Simulation summary

| crystal | symmetry | system | method | remark | top optical phonon [cm⁻¹] | experiment |
|---|---|---|---|---|---|---|
| orthorhombic KInS2 | Pna2_1 | - | PET-OMat-S (machine-learned potential) | without LO-TO splitting | 338 | - |
| CdCuAs | I41md | - | MACE-MPA-0 (machine-learned potential) | without LO-TO splitting | 211 | - |
| cubic Ru13Sn3 | Pm-3m | - | PET-OMat-S (machine-learned potential) | without LO-TO splitting | 220 | - |
| Cs3NbO4 | I-42m | - | DFT-PBEsol | without LO-TO splitting | 798 | - |
| HfTiAsSb | P63mc | - | DFT-HSE06 | without LO-TO splitting | 269 | - |
| hexagonal Ni2AgCuIn2 | P-6m2 | - | DFT-HSE06 | without LO-TO splitting | 226 | - |
| cubic Rh7Cd | Fm-3m | - | DFT-PBEsol | without LO-TO splitting | 262 | - |
| CClN | I4mm | - | HSE06+D3 | without LO-TO splitting | 2341 | CClN (Pmmn): highest zone-centre phonon 2210 cm⁻¹ (polycrystal, 78 K, Raman) |
| rhombohedral Sn5Ge2C3 | R3m | - | MACE-MPA-0 (machine-learned potential) | without LO-TO splitting | 898 | - |
| orthoenstatite-type magnesium metagermanate | - | -2.25% biaxial strain in the (001) plane | rigid-ion Morse (force field) | without LO-TO splitting | 1040 | unstrained MgGeO3 (Pbca): highest zone-centre phonon 903 cm⁻¹ (powder, micro-Raman spectroscopy) |
| hexagonal LaGa2 | P6/mmm | -3.6% biaxial strain in the (11-20) plane, other dimensions held | DFT-PBEsol | without LO-TO splitting | 276 | - |
| rhombohedral NaCdI3 | R-3 | - | MACE-MPA-0 (machine-learned potential) | without LO-TO splitting | 124 | - |
| YSc2Ga2N5 | I4/mmm | - | DFT-PBEsol | without LO-TO splitting | 687 | - |
| monoclinic SrMg2NiF8 | P2/m | - | MACE-MPA-0 (machine-learned potential) | without LO-TO splitting | 485 | - |
| trigonal MgZn2O3 | P3m1 | - | DFT-r2SCAN | without LO-TO splitting | 632 | - |
| tetragonal Ba2GaNbO6 | P4/mmm | -1.6% uniaxial strain along [100] | DFT-PBEsol | without LO-TO splitting | 681 | - |
| C18H16Cl2N4O2Se2 | P-1 | - | rVV10 | without LO-TO splitting | 3235 | - |
| monoclinic La2AgSb2O | C2/m | - | SevenNet-0 (machine-learned potential) | without LO-TO splitting | 340 | - |
| hexagonal Ti4C2AsSe | P-6m2 | - | PET-MAD-S 1.6 (machine-learned potential) | without LO-TO splitting | 557 | - |
| rhombohedral Hf2Co3Fe | R-3m | - | SevenNet-l3i5 (machine-learned potential) | without LO-TO splitting | 282 | - |
| rhombohedral InAl3PSb3 | R3m | - | PET-OMAD-S (machine-learned potential) | without LO-TO splitting | 411 | - |
| CO2 | P42/mnm | - | r2SCAN+rVV10 | without LO-TO splitting | 2365 | CO2 (alpha-CO2 (cubic), Pa-3): highest zone-centre phonon 2344 cm⁻¹ (film, 65 K, infrared transmission spectroscopy) |
| tetragonal CaGdSeS | P4mm | - | DFT-r2SCAN | not the ground state; without LO-TO splitting | 276 | - |
| Sr2ZrNbO6 | I4/m | - | DFT-PBEsol | without LO-TO splitting | 768 | - |